First-principles data

tetragonal Mg2 Ni1 Rh1 in P4/mmm / PBEsol / volume per atom 14.1 Å3/atom
monoclinic Cu2 Hg1 Pb1 S1 Se3 in Cm / r2SCAN / volume per atom 24.7 Å3/atom
trigonal La1 O6 Sb1 Zr1 in P312 / r2SCAN / volume per atom 14.5 Å3/atom
tetragonal Cu2 S4 Sn1 Zn1 in P-42m / PBEsol / volume per atom 19.4 Å3/atom [measured: Cu2 S4 Sn1 Zn1 (I-4): volume 20.02 Å³/atom (293 K, diffraction)]
tetragonal ordered Sr0.5Ca0.5O in I41/amd / r2SCAN+D3(BJ) / volume per atom 15.3 Å3/atom
tetragonal As1 Ga1 in P4/nmm / r2SCAN+rVV10 (remark: doubtful: it relaxed to a cell whose proportions differ from the given one's by over 8%) / volume per atom 21.4 Å3/atom [measured: As1 Ga1 (F-43m): volume 22.59 Å³/atom (diffraction)]
tetragonal Cu2 W3 in I4/mmm / HSE12s+SOC / volume per atom 14.4 Å3/atom
tetragonal Cd2 Ge1 P4 Sn1 in I-4, +2.4% biaxial strain in the (100) plane / HSE06 / volume per atom 24.5 Å3/atom
rhombohedral Cd3 Se1 Te3 Zn1 in R3m / LDA / volume per atom 30.1 Å3/atom
tetragonal Ge2 La2 N1 Sc2 in I4/mmm / LDA / volume per atom 20.9 Å3/atom
trigonal Hf1 Sn1 Te4 in P3m1 / vdW-DF3-opt1 / volume per atom 31.1 Å3/atom
InSnSb in P3m1, -1.5% uniaxial strain along [0001] / r2SCAN / volume per atom 29.4 Å3/atom
tetragonal Al1 Ru1 in P42/mmc / PET-OMAD-S (machine-learned potential) / volume per atom 13.9 Å3/atom [measured: Al1 Ru1 (Pm-3m): volume 13.39 Å³/atom (diffraction)]
orthorhombic Bi1 O3 Sb1 in Pna21, +3% uniaxial strain along [100] / PBEsol / volume per atom 17.3 Å3/atom
FrAgCu2Se2 in C2/m, -2% biaxial strain in the (010) plane / PBEsol / volume per atom 30.0 Å3/atom
IrAgCu2 in Pmm2 / PBEsol / volume per atom 13.5 Å3/atom